When Nd3Te4 in I-43d is calculated with a learned potential, Reuss's bound at 300 K, on a structure that the potential relaxed and DFT didn't, the bulk modulus in the Reuss approximation at 300 K computed with a machine-learned force field is 56.5 GPa.
When ZrSiO4 in I41/amd is calculated with a learned potential, Reuss's bound at 300 K, on a structure that the potential relaxed and DFT didn't, the bulk modulus in the Reuss approximation at 300 K computed with a machine-learned force field is 227.7 GPa. In the lab, it shows a bulk modulus of 224.9 GPa (zircon, single crystal, 300 K, single-crystal X-ray diffraction in diamond-anvil cell).
When geikielite (TiMgO3) in #148 is calculated with a learned potential, Reuss's bound at 300 K, on a structure that the potential relaxed and DFT didn't, the bulk modulus in the Reuss approximation at 300 K computed with a machine-learned force field is 172.4 GPa. In the lab, it shows a bulk modulus of 161 GPa (single crystal, high-pressure single-crystal X-ray diffraction).
When IrMgBa2O6 in #225 is calculated with a learned potential, Reuss's bound at 300 K, on a structure that the potential relaxed and DFT didn't, the bulk modulus in the Reuss approximation at 300 K computed with a machine-learned force field is 131.3 GPa.
When PtAu7 in Fm-3m is calculated with a learned potential, Reuss's bound at 300 K, on a structure that the potential relaxed and DFT didn't, the bulk modulus in the Reuss approximation at 300 K computed with a machine-learned force field is 181.3 GPa.